{"compound": "Hf₃Ga₂Al₂", "space_group": "Immm, orthorhombic", "method": "r²SCAN", "shortest Ga–Ga bond length [Å]": 2.43, "nearest-neighbour Ga–Al distance [Å]": 2.53, "nearest-neighbour Hf–Al distance [Å]": 2.86, "nearest-neighbour Hf–Ga distance [Å]": 2.89}
{"compound": "ZrRh₅As", "space_group": "P4/mmm, tetragonal", "method": "r²SCAN", "worst-axis resistivity scaling figure of merit ρ0 × λ [×10⁻¹⁶ Ω m²]": 12.7}
{"compound": "Y₄Se₃", "space_group": "R-3m, rhombohedral", "method": "r²SCAN+rVV10", "⟨V_Bader⟩(Y) [Å^3]": 21.3, "⟨V_Bader⟩(Se) [Å^3]": 31.1}
{"compound": "In4PbBi3", "space_group": "I4/mcm", "method": "r²SCAN+rVV10", "hyperbolic bandwidth [eV]": 0.00, "mean imaginary dielectric constant ε₂ due to interband transitions at wavelengths of 800 to 2500 nm": 101}
{"compound": "Pd₈InTe₂", "space_group": "C2/m, monoclinic", "method": "r²SCAN", "mean imaginary dielectric constant ε₂ due to interband transitions at wavelengths of 800 to 2500 nm": 39}
{"compound": "Ba4AsNI2", "space_group": "P2/m", "method": "r²SCAN+rVV10", "me* [m_e]": 0.51}
{"compound": "Ba3Cu3Si2", "space_group": "R-3m", "method": "r²SCAN", "real part of the dielectric function at 633 nm": 3.6, "imaginary part of the dielectric function at 633 nm": 13}
{"compound": "Y₂Ni₂Cu", "space_group": "Immm, orthorhombic", "method": "r²SCAN", "free-carrier plasma energy without interband screening [eV]": 3.49, "lowest of the three principal unscreened plasma energies [eV]": 2.74, "energy of the lowest-lying plasmon [eV]": 12.90, "−ε′/ε″ (633 nm)": 0.01, "αs (opaque sample) [%]": 40, "luminous transmittance of a 10 nm thick film [%]": 22}
{"compound": "YV6Sn4", "space_group": "R-3m", "method": "r²SCAN", "d ln M/d ln V": 3.36, "bulk modulus (K) [GPa]": 108}
{"compound": "Pd₃Pt₄Al₂", "space_group": "C2/m, monoclinic", "method": "r²SCAN", "bulk elastic modulus [GPa]": 217}
{"compound": "ZrTi₂Nb", "space_group": "Pmma, orthorhombic", "method": "r²SCAN", "electronic DOS at the Fermi energy [per eV per atom]": 0.91}
{"compound": "Cr₂AlC", "space_group": "R-3m, rhombohedral", "method": "r²SCAN", "remark": "metallic, and in good metals electrons carry most of the heat", "Pugh ratio (K/G)": 1.52, "longitudinal elastic wave velocity (vl) [km s⁻¹]": 7.40, "transverse acoustic velocity [km s⁻¹]": 4.38, "Debye sound velocity vD [km s⁻¹]": 4.85, "Debye characteristic temperature [K]": 634, "glass limit of κ_lat [W/m-K]": 1.7, "experiment": "Cr2AlC (211 MAX phase, P63/mmc): longitudinal speed of sound = 7550 m/s; Cr2AlC (P63/mmc): transverse speed of sound = 4.45 km/s (polycrystal, ultrasonic speeds of sound), Debye temperature = 673 K (polycrystal, calorimetric, low-temperature heat capacity)"}